{"compound": "Si4CGe3", "space_group": "Amm2", "method": "PBEsol", "a-axis lattice constant [angstrom]": 3.715, "b [angstrom]": 7.471, "unit cell dimension c [angstrom]": 10.53}
{"compound": "CaCuP", "space_group": "P63/mmc", "measured": "a = 4.055 Å (X-ray diffraction)", "method": "r2SCAN", "a-axis lattice constant [angstrom]": 4.013, "unit cell dimension c [angstrom]": 7.903}
{"compound": "B20 MnSi", "measured": "a = 4.56 Å (B20, 298 K), density 5.9 g/cm³ (given as specific gravity)", "method": "PBEsol", "a-axis lattice constant [angstrom]": 4.472, "theoretical density [g/cm³]": 6.168, "average distance from each atom to its closest neighbor [angstrom]": 2.260, "minimum nearest-neighbour distance [angstrom]": 2.260}
{"compound": "rhombohedral BaTiO3", "system": "-3% biaxial strain in the (0001) plane", "measured": "unstrained BaTiO3 (R3m): a = 5.657, c = 6.957 Å (diffraction)", "method": "PBEsol", "a-axis lattice constant [angstrom]": 5.488, "unit cell dimension c [angstrom]": 7.006}
{"compound": "Bi2InSbTe6", "space_group": "Cm", "method": "r2SCAN+D3(BJ)", "a-axis lattice constant [angstrom]": 20.84, "b [angstrom]": 4.335, "unit cell dimension c [angstrom]": 7.497, "theoretical density [g/cm³]": 7.012, "average distance from each atom to its closest neighbor [angstrom]": 2.998, "lattice parameter β (conventional cell) [°]": 96.89}
{"compound": "WMoS3Te", "space_group": "P3m1", "system": "substitutional Se impurity at the S site (Se_{S}) (site 1 of 3), 1 out of 12", "method": "r2SCAN+D3(BJ)", "a-axis lattice constant [angstrom]": 3.259, "unit cell dimension c [angstrom]": 12.88, "doped-site bond distance d_avg, averaged over the 3 nearest neighbours [angstrom]": 2.540, "volume change per atom [%]": 1.095}
{"compound": "Si2CGe", "space_group": "P3m1", "method": "r2SCAN", "a-axis lattice constant [angstrom]": 3.473, "unit cell dimension c [angstrom]": 11.69}
{"compound": "monoclinic InGaO3", "space_group": "C2/m", "method": "PBE", "a-axis lattice constant [angstrom]": 13.21, "b [angstrom]": 3.268, "unit cell dimension c [angstrom]": 6.093, "theoretical density [g/cm³]": 6.000, "average distance from each atom to its closest neighbor [angstrom]": 1.925, "lattice parameter β (conventional cell) [°]": 101.8}
{"compound": "Li3Ga2", "space_group": "R-3m", "measured": "a = 4.367, c = 13.896 Å (Al2Li3 type)", "method": "PBEsol", "a-axis lattice constant [angstrom]": 4.342, "unit cell dimension c [angstrom]": 13.79, "theoretical density [g/cm³]": 3.546, "average distance from each atom to its closest neighbor [angstrom]": 2.660, "minimum nearest-neighbour distance [angstrom]": 2.653}
{"compound": "NiPd", "space_group": "P4mm", "system": "substitutional Ag impurity at the Pd site (Ag_{Pd}) (site 2 of 3), 8.33% Ag substitution", "method": "PBEsol", "a-axis lattice constant [angstrom]": 2.667, "unit cell dimension c [angstrom]": 10.67, "doped-site bond distance d_avg, averaged over the 12 nearest neighbours [angstrom]": 2.698, "volume change per atom [%]": 0.598}
{"compound": "3R-GaSe", "system": "substitutional Br impurity at the Se site (Br_{Se}) (site 2 of 2), biaxial ε∥ = -1.5% on (0001), 3.85% Br", "method": "PBE+D3(BJ)", "a-axis lattice constant [angstrom]": 3.717, "unit cell dimension c [angstrom]": 24.01, "doped-site bond distance d_avg, averaged over the 3 nearest neighbours [angstrom]": 2.631, "volume change per atom [%]": -0.189}
{"compound": "HfZrN2", "space_group": "P-3m1", "system": "substitutional Ti impurity at the Hf site (Ti_{Hf}), 1 out of 8", "method": "PBEsol", "a-axis lattice constant [angstrom]": 3.130, "unit cell dimension c [angstrom]": 10.80, "doped-site bond distance d_avg, averaged over the 6 nearest neighbours [angstrom]": 2.222, "volume change per atom [%]": -0.950}
{"compound": "Ta2NbWAl12", "space_group": "Pmmm", "method": "PBEsol", "a-axis lattice constant [angstrom]": 3.829, "b [angstrom]": 7.616, "unit cell dimension c [angstrom]": 8.452}
{"compound": "Pt3S2Se4", "space_group": "C2/m", "method": "PBEsol", "a-axis lattice constant [angstrom]": 6.405, "b [angstrom]": 11.08, "unit cell dimension c [angstrom]": 4.848, "theoretical density [g/cm³]": 9.315, "average distance from each atom to its closest neighbor [angstrom]": 2.448, "lattice parameter β (conventional cell) [°]": 90.13}
{"compound": "Ta2NbC3", "space_group": "Immm", "system": "substitutional Mn impurity at the Ta site (Mn_{Ta}), 25% Mn substitution", "method": "PBE", "a-axis lattice constant [angstrom]": 3.135, "b [angstrom]": 4.445, "unit cell dimension c [angstrom]": 9.424, "doped-site bond distance d_avg, averaged over the 6 nearest neighbours [angstrom]": 2.176, "volume change per atom [%]": -2.666}
{"compound": "TiSnO4", "space_group": "I-4m2", "system": "substitutional Sb impurity at the Sn site (Sb_{Sn}), 1 out of 5", "method": "PBE", "a-axis lattice constant [angstrom]": 3.903, "unit cell dimension c [angstrom]": 10.31, "doped-site bond distance d_avg, averaged over the 6 nearest neighbours [angstrom]": 2.015, "volume change per atom [%]": 0.052}
{"compound": "alpha-cristobalite SiO2", "space_group": "P41212", "measured": "a = 4.973, c = 6.927 Å (low cristobalite, from used silica brick, X-ray diffraction)", "method": "PBEsol", "a-axis lattice constant [angstrom]": 5.044, "unit cell dimension c [angstrom]": 7.034}
{"compound": "Ba2SrTi3O9", "space_group": "Amm2", "method": "PBEsol", "a-axis lattice constant [angstrom]": 3.939, "b [angstrom]": 16.86, "unit cell dimension c [angstrom]": 5.645}
{"compound": "Ge5Si3", "space_group": "P3m1", "system": "substitutional As impurity at the Ge site (As_{Ge}) (site 4 of 5), 1 out of 45", "method": "PBE", "a-axis lattice constant [angstrom]": 3.983, "unit cell dimension c [angstrom]": 13.06, "doped-site bond distance d_avg, averaged over the 4 nearest neighbours [angstrom]": 2.502, "volume change per atom [%]": 0.325}
{"compound": "Li2VO2F", "system": "(100)-oriented film, approximately 9 Å thick, indexed in the unit cell of the ordered structure", "method": "PBEsol", "a-axis lattice constant [angstrom]": 2.760, "b [angstrom]": 8.182, "average distance from each atom to its closest neighbor [angstrom]": 1.910, "distance between the outermost atomic planes [angstrom]": 7.551}
{"compound": "Ge3Si11C2", "space_group": "Cm", "method": "PBEsol", "a-axis lattice constant [angstrom]": 25.15, "b [angstrom]": 3.647, "unit cell dimension c [angstrom]": 6.379, "theoretical density [g/cm³]": 3.229, "average distance from each atom to its closest neighbor [angstrom]": 2.146, "lattice parameter β (conventional cell) [°]": 104.5}
{"compound": "inverse spinel Mg2TiO4", "space_group": "Imma", "system": "Ag substituting for Mg (4-fold site), 1 in 8", "method": "PBE", "a-axis lattice constant [angstrom]": 6.032, "b [angstrom]": 6.025, "unit cell dimension c [angstrom]": 8.694, "doped-site bond distance d_avg, averaged over the 4 nearest neighbours [angstrom]": 2.157, "volume change per atom [%]": 2.710}
{"compound": "TiNbB4", "space_group": "P6/mmm", "system": "substitutional P impurity at the B site (P_{B}), 1 out of 16", "method": "PBEsol", "a-axis lattice constant [angstrom]": 3.095, "unit cell dimension c [angstrom]": 6.522, "doped-site bond distance d_avg, averaged over the 3 nearest neighbours [angstrom]": 1.900, "volume change per atom [%]": 3.387}
{"compound": "PdSe2", "space_group": "Pa-3", "measured": "PdSe2 (distorted pyrite-type orthorhombic, Pbca): density 6.77 g/cm³", "method": "PBE", "a-axis lattice constant [angstrom]": 6.269, "theoretical density [g/cm³]": 7.129, "average distance from each atom to its closest neighbor [angstrom]": 2.500, "minimum nearest-neighbour distance [angstrom]": 2.436}